Simulation summary

La₃Br₂ (space group P3̄m1) by r²SCAN+rVV10 (remark: the magnetic order is undecided) => maximum local magnetic moment 0.22 Bohr magnetons, magnetisation μ_0M 0.00 T, absolute spin polarisation at the Fermi level 0.0 %, magnetic energy difference ΔE = E_other − E_FM (lowest-energy other order) 0.0 meV per magnetic atom
La₂CuNiO₄ (space group I4/mmm) by PBE => maximum local magnetic moment 0.38 Bohr magnetons, magnetisation μ_0M 0.00 T, absolute spin polarisation at the Fermi level 0.0 %, magnetic energy difference ΔE = E_other − E_FM (lowest-energy other order) -6 meV per magnetic atom
Sr2NiFeO6 (space group P4/mmm) by r2SCAN => maximum local magnetic moment 2.88 Bohr magnetons, magnetisation μ_0M 0.43 T, absolute spin polarisation at the Fermi level 8 %, magnetic energy difference ΔE = E_other − E_FM (lowest-energy other order) 52 meV per magnetic atom; vs observed: SrFe0.5Ni0.5O3 (alloy, Pm-3m): saturation moment per atom 0.36 μB (5 K, SQUID magnetometry)
EuZn2As2 (space group P-3m1) by r2SCAN (remark: the magnetic order is undecided) => maximum local magnetic moment 6.83 Bohr magnetons, magnetisation μ_0M 0.75 T, absolute spin polarisation at the Fermi level 86 %, magnetic energy difference ΔE = E_other − E_FM (lowest-energy other order) 2 meV per magnetic atom; vs observed: ordered moment 7.33 μB (single crystal, for Eu, 4 K, single-crystal neutron diffraction), saturation moment per atom 1.4 μB (trigonal, single crystal, 2 K, VSM magnetization)